First-principles data

We ran PET-OMat-S (machine-learned potential) on Ni1 W1 (space group P4/mmm) and found that its E_form is 0.08 eV/atom.
We ran GGA-PBEsol on Au7 Zn1 (space group P2/m) and found that its atomic volume is 16.7 Å³/atom.
We ran Stillinger-Weber (force field) on HgZnSTe (space group P3m1) and found that its c44 is 21.30 GPa, its Poisson's ratio (Voigt–Reuss–Hill average) is 0.336, its polycrystalline longitudinal sound velocity is 3.794 km/s, its transverse acoustic velocity v_T in polycrystalline form is 1.884 km/s and its Debye temperature from elastic constants is 210.8 K.
We ran MEAM (force field) on Cu2 Ni1 (space group I4/mmm) (remark: without LO-TO splitting) and found that its highest optical phonon frequency at Γ is 242 cm^-1.
We ran GGA-PBEsol on 3C-SiC (shear strain of +2.4% between the [001] and [110] directions) (remark: doubtful) and found that its electron effective mass m* is 0.29 m_0. In experiments on unstrained SiC (zincblende, F-43m), the electron mass is 0.31 m_e.
When Al2 Ba1 Hf1 O6 (space group R32) is calculated with GGA-PBEsol (remark: doubtful: it includes the strain energy of another functional's geometry), the E_form is -2.98 eV/atom.
We ran GGA-PBE on ScLuO3 (space group P3m1) (+3.6% biaxial strain in the (0001) plane, other dimensions held) and found that its average in-plane stress (σ_xx + σ_yy)/2 (tensile > 0) is 12.47 GPa.
When SnSi2CGe2 (space group I-4m2) (+0.8% biaxial strain in the (001) plane) is calculated with rev-vdW-DF2 (remark: doubtful), the N(E) within ~0.2 eV of E_F is 0.300 states/eV per atom.
When I1 In4 O4 P1 (space group C2/m) (+2% uniaxial strain parallel to [100]) is calculated with r²SCAN, the E(ε) − E(0) is 1.409 meV/atom and the uniaxial normal stress (compression negative) is 1.243 GPa.
When 4H-ZnS (space group P63mc) (started as P63mc (form 1)) is calculated with PET-MAD-S 1.6 (machine-learned potential), the atomic volume is 19.6 Å³/atom. Experiment gives ZnS (P63mc) a volume of 19.81 Å³/atom (4-layer polytype, diffraction).
When Cd3 S2 Se2 Zn1 (space group Pm) (+1.5% uniaxial strain parallel to [010]) is calculated with r²SCAN, the reciprocal of the direction-averaged inverse hole effective mass is 0.339 m_0.
When Ni1 Pd1 Ru1 Si6 (space group Imm2) is calculated with GGA-PBEsol, the atomic volume is 14.4 Å³/atom.
We ran HSE06@PBE on O3 Si1 Zn1 (space group C2/m) (pressurized to 6 GPa) and found that its calculated energy gap is 4.64 eV.
We ran PBE0@PBE on MgZn2O3 (space group P3m1) and found that its calculated energy gap is 3.62 eV. In the lab, MgZn2O3 (alloy, P63mc) shows a band gap of 3.99 eV (film, optical transmission).
We ran SevenNet-0 (machine-learned potential) on ordered Ge0.75Si0.25O2 (space group Immm) and found that its atomic volume is 9.3 Å³/atom.
We ran r²SCAN on Al3 As8 B5 (space group Cm) and found that its N(E) within ~0.4 eV of E_F is 0.064 states/eV per atom.
When Ba3 O9 Sn1 Ti2 (space group Cmmm) is calculated with GGA-PBEsol, the lowest optical-branch frequency at the BZ center (negative for an imaginary mode) is -229.0 cm^-1, the ε_∞ (isotropic average) is 5.787 and the long-wavelength refractive index n_∞ averaged over polarisation directions is 2.406.
When a sheet of GaS (+0.75% uniaxial strain in its plane, at right angles to a shortest lattice vector) is calculated with GGA-PBEsol, the E(ε) − E(0) is 0.287 meV/atom and the uniaxial stress as force per unit width (positive for tension) is 0.611 N/m.
We ran PET-OMAD-S (machine-learned potential) on Cu1 Fe1 Ni4 S8 (space group F-43m) (-1% uniaxial strain parallel to [111]) and found that its atomic volume is 14.4 Å³/atom.
We ran GGA-PBE on Al3 As2 Sb1 (space group C222_1) and found that its E_form is -0.36 eV/atom.
We ran rev-vdW-DF2 on C3 Ge1 Pb4 (space group Amm2) and found that its E_form is 1.29 eV/atom.
When Mo1 Nb1 Ru2 (space group P4mm) is calculated with GGA-PBEsol, the ρ_0λ within the basal plane is 6.138 10⁻¹⁶ Ω m² and the ρλ along the c-axis is 19.40 10⁻¹⁶ Ω m².
When HfZrTi2Si8 (space group Amm2) (+2% biaxial strain in the (001) plane, other dimensions held) is calculated with r²SCAN, the N(E) within ~0.4 eV of E_F is 0.265 states/eV per atom, the E(ε) − E(0) is 13.72 meV/atom and the average in-plane stress (σ_xx + σ_yy)/2 (tensile > 0) is 6.846 GPa.
When ordered Ge0.5Si0.5O2 (space group P6_3mc) is calculated with r²SCAN, the E_form is -2.34 eV/atom.
When ilmenite-type LiTaO3 is calculated with PBE0@PBE, the calculated energy gap is 6.93 eV. In experiments on LiTaO3 (R3c), the band gap is 4.7 eV.
We ran GGA-PBEsol on PbCaTiSnO6 (space group I-4) (remark: doubtful: it includes the strain energy of another functional's geometry) and found that its E_form is -2.31 eV/atom.
When In2TeSe (space group R3m) is calculated with PBE+D3(BJ), the atomic volume is 31.9 Å³/atom.
When Co1 Ga8 Y2 (space group P4/mmm) (uniaxially strained by +2% along [001], zero transverse strain) is calculated with r²SCAN, the N(E) within ~0.4 eV of E_F is 0.330 states/eV per atom, the E(ε) − E(0) is 3.581 meV/atom and the uniaxial normal stress (compression negative) is 3.207 GPa.
When full-Heusler Co2FeAl is calculated with GGA-PBE (remark: doubtful), the N(E) within ~0.2 eV of E_F is 0.255 states/eV per atom and the degree of spin polarisation around E_F is 71.25 %.
We ran GGA-PBEsol on RbN2 (space group I4/mmm) and found that its N(E) within ~0.2 eV of E_F is 0.640 states/eV per atom, its average v_F is 3.412 10⁵ m/s, its c11 is 24.62 GPa, its c12 is 28.57 GPa, its c13 is 0.64 GPa and its c33 is 100.5 GPa.
When HfZr2TiSi4 (space group Pm) (-2% biaxial strain in the (001) plane) is calculated with r²SCAN, the distance from Zr to its farthest first-shell neighbor is 2.935 Å and the (001) out-of-plane strain is 1.053 %.
When ordered Cd0.5Zn0.5O (space group P4/mmm) is calculated with CHGNet 0.3.0 (machine-learned potential), the atomic volume is 12.1 Å³/atom.